First-principles data

compound & symmetry & system & functional & remark & result & expt. \\
\hline
CaH4CdO4 & P2/m & - & SevenNet-0+D3(BJ) (machine-learned potential) & - & cell volume per atom 10.3 Å^3/atom & - \\
TiSi2O6 & C222 & N substituting for O (next to 2 Si), 4.17% N & PBE+U & - & calculated widest band gap in the vicinity of the Fermi level 2.793 eV; calculated energy gap between occupied and unoccupied states 0.524 eV & - \\
GaAl4As3Sb2 & R3m & - & PBE & - & unit-cell edge length a 4.192 angstrom; length of lattice vector c 51.44 angstrom; mass density 4.110 g/cm³; mean nearest-neighbor separation 2.526 angstrom; minimum atomic pair distance r_min 2.487 angstrom & - \\
CuPN2(110) surface & I-42d & slab thickness = 6.2 Å & PBE+D4 & doubtful: it includes the strain energy of another functional's geometry & E_surf 1.91 J m-2 & - \\
Zn2SSe(11-20) surface & R3m & slab thickness = 3.9 Å & LDA & - & ionization potential (IP) 6.07 eV & - \\
proustite silver thioarsenite & - & neutral missing Ag atom (v_Ag), periodic cell with 28 atoms & PBE & - & calculated widest band gap in the vicinity of the Fermi level 1.103 eV; calculated energy gap between occupied and unoccupied states 0.000 eV & undoped Ag3AsS3 (R3c): band gap 2.0 eV (approximate) \\
2H-silicon carbide(10-10) surface & - & 5.3-Å-thick slab passivated with hydrogen & PBEsol & - & ionization potential (IP) 5.05 eV & - \\
vanadium nitride (VN) & P6_3/mmc & (10-10)-oriented surface, slab thickness = 9.5 Å & MACE-MPA-0 (machine-learned potential) & - & E_surf 1.20 J m-2 & - \\
tantalum digermanide (TaGe2) & P6_222 & (0001)-oriented surface, slab thickness = 17.9 Å & PBEsol & - & mean nearest-neighbor separation 2.618 angstrom; separation of the film's two opposite outermost atomic planes 16.14 angstrom; minimum atomic pair distance r_min 2.544 angstrom & - \\
L10 FePt & P4/mmm & (101) surface, 6.5 Å film & PBE & - & WF 5.01 eV & - \\
zirconia (ZrO2) & Pca2_1 & - & HSE06@PBE & - & calculated minimum vertical band gap 6.017 eV & ZrO2 (monoclinic, P21/c): smallest direct gap 5.3 eV (electron energy loss spectroscopy) \\
K2ZrWO6 & P4/mmm & N atom occupying an O lattice site (N_O) (next to 2 W), 16.7% N doping & PBEsol & - & unit-cell edge length a 4.048 angstrom; length of lattice vector c 8.158 angstrom; mean dopant-site bond length (CN = 2) 2.027 angstrom; ΔV_atom/V_atom 1.150 % & - \\
cubic Ag2O & Pn-3m & (111) surface, 10.9 Å film & HSEsol & - & calculated E_gap 1.47 eV & bulk Ag2O (Pn-3m): band gap 1.2 eV (approximate value) \\
Na4Ag4SeSTe2 & I4mm & - & r2SCAN & - & average electron effective mass 0.13 m_e & - \\
ScTi3N4 & Pm-3m & - & rSCAN & doubtful: it includes the strain energy of another functional's geometry & enthalpy of formation -2.01 eV per atom & - \\
cadmium sulfide (CdS) & - & (11-20) film, ca. 8 Å thick, outermost sulfur exchanged for tellurium & LDA & - & conduction band minimum below the vacuum level 4.20 eV & - \\